Computed values

Q: What does DFT-r2SCAN give for KGaSe2 (C2/c) (+2.4% biaxial strain in the (001) plane) (remark: without LO-TO splitting)?
A: The highest-frequency Γ mode without LO–TO splitting is 285 cm-1.

Q: What does AK13 give for CaSn3O4 (P-62c)?
A: The directionally averaged hole effective mass (harmonic mean) is 1.048 m₀.

Task: estimate the DFT-PBEsol result for Rb3P (rubidium phosphide) (P63/mmc).
Answer: bulk modulus 13 GPa

Q: What does DFT-r2SCAN give for Mg2OS (Cm)?
A: The calculated band gap is 2.87 eV.

Task: estimate the revTPSS result for PtNiSe4 (C2/m) (on the lattice of PtNiS4).
Answer: DOS within ~0.2 eV of E_F 0.442 states/eV per atom

Q: What does PET-OMAD-S (machine-learned potential) give for MgYAu2 (Fm-3m)?
A: The polycrystalline longitudinal sound velocity is 3.402 km/s, the polycrystalline shear wave velocity is 1.482 km/s and the Debye temperature from elastic constants is 183.7 K.

Q: What does DFT-HSE06 give for MnPtF6 (R-3) (+1% uniaxial strain along [11-20])?
A: The net magnetization is 0.00 μB per atom.

Task: estimate the AM05 result for LiZn2GaAl (I-4m2).
Answer: ΔH_f -0.02 eV per atom

Q: What does DFT-HSE06 give for SiGe9 (I-4m2) (+1.6% uniaxial strain along [110])?
A: The V/N is 22.8 Å3/atom.

Q: What does DFT-HSE06 give for BaCa2Zn2 (Cmmm)?
A: The DOS within ~0.2 eV of E_F is 0.660 states/eV per atom.

Q: What does HSE12+SOC give for Bi4O7 (P-1) (-1% biaxial strain in the (001) plane)?
A: The calculated band gap is 2.45 eV.
In the lab, unstrained Bi4O7 (P-1) shows a band gap of 1.82 eV (powder, UV-vis diffuse reflectance).

Q: What does DFT-HSE06 give for ZrRuCoP2 (I-4m2)?
A: The DOS within ~0.2 eV of E_F is 0.293 states/eV per atom.

Q: What does PET-OMat-S+D3(BJ) (machine-learned potential) give for ordered Hg0.2Zn0.8Se0.4Te0.6 (R3m) (-1.2% uniaxial strain along [11-20])?
A: The strain energy E_s is 0.633 meV/atom and the uniaxial stress (tension positive) is -0.622 GPa.

Task: estimate the MACE-MPA-0 (machine-learned potential) result for Ti2NbGe2Si4 (C222) (remark: without LO-TO splitting).
Answer: highest-frequency Γ mode without LO–TO splitting 358 cm-1

Q: What does PET-MAD-S 1.6+D3(BJ) (machine-learned potential) give for BSi2As (I-42d) (-0.75% biaxial strain in the (001) plane) (remark: without LO-TO splitting)?
A: The highest-frequency Γ mode without LO–TO splitting is 756 cm-1.

Q: What does MACE-MPA-0 (machine-learned potential) give for Rb2FeRuO6 (R3m)?
A: The V/N is 16.7 Å3/atom.

Q: What does rVV10 give for Cd2Al2Se5 (P-3m1) (remark: without LO-TO splitting)?
A: The highest-frequency Γ mode without LO–TO splitting is 434 cm-1.

Task: estimate the DFT-r2SCAN result for Mn2FeZn (P4/mmm) (remark: doubtful: it relaxed to a cell whose proportions differ from the given one's by over 8%; without LO-TO splitting).
Answer: highest-frequency Γ mode without LO–TO splitting 256 cm-1

Task: estimate the MACE-MPA-0 (machine-learned potential) result for Na2CdSnSe4 (I-4).
Answer: lowest Γ-point phonon frequency excluding acoustic modes (imaginary reported as negative) 43.48 cm-1

Q: What does DFT-HSE06 give for HfZr2Rh (P4/mmm)?
A: The bulk modulus is 129 GPa.

Q: What does AM05 give for ordered Hf0.75Ti0.25RhAs (P-43m)?
A: The V/N is 17.6 Å3/atom.

Q: What does PET-OMat-S (machine-learned potential) give for ordered Cu2Sn0.5Ge0.5S3 (Cm) (+2% biaxial strain in the (100) plane) (remark: without LO-TO splitting)?
A: The highest-frequency Γ mode without LO–TO splitting is 336 cm-1.

Q: What does vdW-DF3-opt1 give for L12 Pd3Sn (Pm-3m) (+2% biaxial strain in the (110) plane)?
A: The strain energy E_s is 9.923 meV/atom and the mean biaxial stress (tension positive) is 5.200 GPa.

Task: estimate the DFT-r2SCAN result for TaRhIrAl (Pmmm).
Answer: calculated band gap 0.00 eV

Task: estimate the DFT-HSE06 result for LN-type zinc metastannate (+3% biaxial strain in the (11-20) plane, other dimensions held).
Answer: calculated direct gap E_g,dir 2.597 eV
In experiments on unstrained ZnSnO3 (R3c), the band gap is 3.4 eV.

Task: estimate the MACE-MPA-0 (machine-learned potential) result for Ag2CdGeSeSTe2 (Cm).
Answer: Hill-averaged shear modulus G_H 10.31 GPa, Young's modulus (Voigt–Reuss–Hill average) 28.39 GPa, Poisson's ratio (Voigt–Reuss–Hill average) 0.377, polycrystalline longitudinal sound velocity 3.094 km/s, polycrystalline shear wave velocity 1.377 km/s and Debye temperature from elastic constants 150.1 K

Q: What does DFT-PBEsol give for ZrPt2 (I4/mmm)?
A: The bulk modulus is 206 GPa.

Q: What does DFT-r2SCAN give for ScTaO2 (R3m)?
A: The ΔH_f is -2.21 eV per atom.

Task: estimate the DFT-HSE06 result for Sc2SbSe (R-3m).
Answer: Debye temperature from elastic constants 352.2 K

Task: estimate the HISS+SOC result for BeIn2SnAs2P2 (C2) (at 2 GPa).
Answer: V/N 22.9 Å3/atom

Task: estimate the DFT (LDA) result for Zr2CuB2 (Cmmm).
Answer: DOS within ~0.2 eV of E_F 0.521 states/eV per atom

Q: What does DFT-HSE06 give for CsCl-type PdAl (+3.38% shear strain between [110] and [001])?
A: The lowest Γ-point phonon frequency excluding acoustic modes (imaginary reported as negative) is 207.7 cm-1.